First-principles data

1. Zr2TiSnS2Se6 [Cm], 1 + 1 superlattice: BEEF-vdW density of states within about 0.4 eV of the Fermi level 0.176 states/eV per atom
2. Ni2PdPtSi2 [P4mm], 1 + 1 superlattice: mBEEF density of states within about 0.4 eV of the Fermi level 0.193 states/eV per atom
3. Y2ZnAl [P4/mmm]: WC density of states within about 0.4 eV of the Fermi level 0.649 states/eV per atom
4. L21 FeCo2Al: SCAN density of states within about 0.4 eV of the Fermi level 0.317 states/eV per atom, spin polarisation near the Fermi level 26.37 %, largest spin moment on one atom 2.872 μB [measured: CoFe0.5Al0.5 (Pm-3m): ordered moment = 2.68 μB (film, 10 nm, for Fe, 300 K, XMCD sum rules)]
5. molybdenum [P6/mmm]: r²SCAN+rVV10 density of states within about 0.4 eV of the Fermi level 1.122 states/eV per atom
6. LiYbAg2SbP [P-3m1], 2 + 2 superlattice: DFT (PBEsol) (remark: doubtful: the average over energy may be far from the value at the Fermi level itself, and can even change the other way) density of states within about 0.4 eV of the Fermi level 1.969 states/eV per atom
7. Pt2AuIn [I4/mmm]: r2SCAN meta-GGA density of states within about 0.4 eV of the Fermi level 0.280 states/eV per atom
8. MoIr2Ga [P4/mmm]: DFT (PBEsol) density of states within about 0.4 eV of the Fermi level 0.429 states/eV per atom
9. Sr2CdSi [Amm2]: DFT (PBEsol) density of states within about 0.4 eV of the Fermi level 0.722 states/eV per atom
10. SbRh3 [Pm-3m]: HSE06 hybrid DFT density of states within about 0.4 eV of the Fermi level 0.299 states/eV per atom
11. CVMo [P-3m1], 4 + 4 superlattice: DFT (PBEsol) density of states within about 0.4 eV of the Fermi level 0.562 states/eV per atom
12. HfNiGe [P-6m2]: DFT (PBEsol) density of states within about 0.4 eV of the Fermi level 0.496 states/eV per atom
13. MgSc2O [R-3m]: AM05 density of states within about 0.4 eV of the Fermi level 0.626 states/eV per atom
14. TaW [Pm-3m]: DFT-LDA density of states within about 0.4 eV of the Fermi level 0.691 states/eV per atom
15. Pd2AgGa [P4/mmm]: HSE06 hybrid DFT density of states within about 0.4 eV of the Fermi level 0.243 states/eV per atom
16. NbSeS [R3m], 2 + 2 superlattice: vdW-DF3-opt1 density of states within about 0.4 eV of the Fermi level 0.729 states/eV per atom
17. Rh4Co2Al3Pt3 [Cmmm], 1 + 1 superlattice: DFT (PBEsol) density of states within about 0.4 eV of the Fermi level 1.043 states/eV per atom, spin polarisation near the Fermi level -28.87 %, largest spin moment on one atom 1.373 μB
18. Ba4Pt2AuZn [P-6m2]: DFT-LDA density of states within about 0.4 eV of the Fermi level 0.762 states/eV per atom
19. LaPt2Ga2 [P4/nmm]: PBEsol+SOC density of states within about 0.4 eV of the Fermi level 0.646 states/eV per atom
20. BaSrMg2Co2Ga4 [P4/mmm], 1 + 1 superlattice: SOGGA density of states within about 0.4 eV of the Fermi level 0.556 states/eV per atom
21. aluminium diboride [P6/mmm]: OFR2 density of states within about 0.4 eV of the Fermi level 0.126 states/eV per atom
22. C14 Nb2Co3Si: WC density of states within about 0.4 eV of the Fermi level 1.139 states/eV per atom
23. paramontroseite vanadium(IV) oxide: vdW-DF-C09 density of states within about 0.4 eV of the Fermi level 0.513 states/eV per atom, spin polarisation near the Fermi level 88.87 %, largest spin moment on one atom 1.002 μB
24. ZrWSe4 [R3m], 2 + 2 superlattice: r²SCAN+rVV10 density of states within about 0.4 eV of the Fermi level 0.241 states/eV per atom, shear modulus (Hill average) 24.62 GPa, Young's modulus (Hill average) 62.29 GPa, elastic constant C11 146.8 GPa, elastic constant C12 56.13 GPa, elastic constant C13 9.64 GPa
25. CoNi [P4/nmm]: WC density of states within about 0.4 eV of the Fermi level 1.204 states/eV per atom, spin polarisation near the Fermi level -62.53 %, largest spin moment on one atom 1.683 μB [measured: CoNi (Fm-3m): ordered moment = 1.8 μB (for Co, neutron diffraction)]
26. MnCo3Al2Ga2 [P4mm], 2 + 2 superlattice: DFT (PBEsol) density of states within about 0.4 eV of the Fermi level 0.528 states/eV per atom, spin polarisation near the Fermi level -4.20 %, largest spin moment on one atom 2.182 μB, magnetocrystalline anisotropy (positive for an easy axis) 0.062 meV/atom, magnetocrystalline anisotropy per volume (positive for an easy axis) 0.848 MJ/m³, orbital moment of the most magnetic element 0.030 μB
27. ordered In2Se0.5S0.5 [R3m], 1 + 1 superlattice: DFT (PBEsol) density of states within about 0.4 eV of the Fermi level 0.335 states/eV per atom
28. Pt2Pd2Ni2AlGa [Pmmm], 1 + 1 superlattice: PBEsol+SOC density of states within about 0.4 eV of the Fermi level 0.888 states/eV per atom, largest spin moment on one atom 0.250 μB, largest orbital moment on one atom, in size 0.018 μB
29. TaPtSe3Te [P3m1]: r²SCAN+D3(BJ) density of states within about 0.4 eV of the Fermi level 0.338 states/eV per atom
30. MoWAl10 [P321], 2 + 2 superlattice: rSCAN density of states within about 0.4 eV of the Fermi level 0.176 states/eV per atom
31. Hf3Zr3FeSe2 [P31m], 2 + 2 superlattice: r²SCAN+rVV10 density of states within about 0.4 eV of the Fermi level 0.625 states/eV per atom
32. CaRhSiN [P4/nmm]: HISS density of states within about 0.4 eV of the Fermi level 0.099 states/eV per atom